Calculated properties

At the DFT-LDA level, TeSe5 in P1 shows a volume of 24.1 Å³ per atom.

According to rSCAN, white tin (Sn) has a volume of 27.5 Å³ per atom. In experiments on it, the volume is 27.05 Å³/atom (diffraction).

According to PBE+D3(BJ), ZnAl2S4 in R3m has a volume of 19.1 Å³ per atom. As measured, ZnAl2S4 (Fd-3m) has a volume of 17.88 Å³/atom (diffraction).

At the GGA-PBEsol level, PdNiSi2 in P21 shows a volume of 12.6 Å³ per atom.

At the GGA-PBEsol level, Ge2SiC in Pmn21 shows a volume of 15.0 Å³ per atom.

According to GGA-PBEsol, the Ti-Co compound TiCo in Pm-3m has a volume of 12.7 Å³ per atom.

According to SevenNet-l3i5 (machine-learned potential), the Au-Ag-Pd-In compound Au2Ag3Pd3In2 in Pm has a volume of 18.1 Å³ per atom.

According to GGA-PBEsol, Fe6CoPtPd2Ni2 in Cm has a volume of 12.1 Å³ per atom.

According to r²SCAN, the Sc-Al-Cu compound Sc4AlCu3 in Im-3m has a volume of 17.7 Å³ per atom.

At the PBE+U level, zinc-blende ZnS shows a volume of 20.3 Å³ per atom. When ZnS (F-43m) is measured, the volume is 19.09 Å³/atom (diffraction).

According to GGA-PBE, CaMg3O4 (calcium magnesium oxide) in Pm-3m has a volume of 10.9 Å³ per atom.

According to r2SCAN+D3(BJ), ordered SnSe1.75S0.25 in P3m1 has a volume of 25.9 Å³ per atom.

According to GGA-PBEsol, CdZnAl2Ga2O8 in Imm2 has a volume of 10.5 Å³ per atom.

At the MACE-MPA-0 (machine-learned potential) level, rock-salt YBi in Fm-3m shows a volume of 32.0 Å³ per atom.

At the SevenNet-0 (machine-learned potential) level, HfGe2 in Cmcm shows a volume of 18.2 Å³ per atom. Experiment gives HfGe2 (Cmcm) a volume of 18.03 Å³/atom (diffraction).

According to PBE+D3(BJ), LuVS6 (lutetium vanadium sulfide) in Pm has a volume of 18.9 Å³ per atom.

According to GGA-PBEsol, zinc-blende TaC has a volume of 13.8 Å³ per atom. As measured, TaC (Fm-3m) has a volume of 11.04 Å³/atom (diffraction).

According to GGA-PBE, ZrNb3N4 (zirconium niobium nitride) in Pm-3m has a volume of 11.1 Å³ per atom.

According to GGA-PBE, BaCuSbF in P4/nmm has a volume of 23.3 Å³ per atom.

According to LAK, zinc-blende GeC in F-43m has a volume of 12.2 Å³ per atom.

At the r²SCAN level, ordered Sn0.375Ge0.375Si0.25 in Fmm2 shows a volume of 26.4 Å³ per atom.

According to GGA-PBEsol, CaTe2 (calcium telluride) in Pa-3 has a volume of 34.7 Å³ per atom.

At the r²SCAN level, Cd2ZnHgTe4 (cadmium zinc mercury telluride) in Cm shows a volume of 33.5 Å³ per atom.

At the EAM (force field) level, the Ta-W-Mo compound TaW2Mo2 in I4/mmm shows a volume of 16.2 Å³ per atom.

At the MEAM (force field) level, the Pd-Ni compound PdNi2 in P-3m1 shows a volume of 12.5 Å³ per atom.

At the PET-OMAD-S (machine-learned potential) level, the Ru-In compound RuIn3 in P42/mnm shows a volume of 22.0 Å³ per atom.

According to PET-OMat-S (machine-learned potential), VMnP (vanadium manganese phosphide) in P4/nmm has a volume of 12.2 Å³ per atom.

At the GGA-PBE level, Y3Lu2AlO9 (yttrium lutetium aluminum oxide) in P31m shows a volume of 13.2 Å³ per atom.

At the PET-OMAD-S (machine-learned potential) level, Zn6SeSTe4 in C222 shows a volume of 25.5 Å³ per atom.

At the PET-MAD-S 1.6 (machine-learned potential) level, Al6As5P in P31m shows a volume of 22.5 Å³ per atom.

At the SevenNet-l3i5 (machine-learned potential) level, Ga3NPAs in P3m1 shows a volume of 18.4 Å³ per atom.

At the r2SCAN+rVV10 level, 1T-HfSe2 in P-3m1 shows a volume of 25.2 Å³ per atom.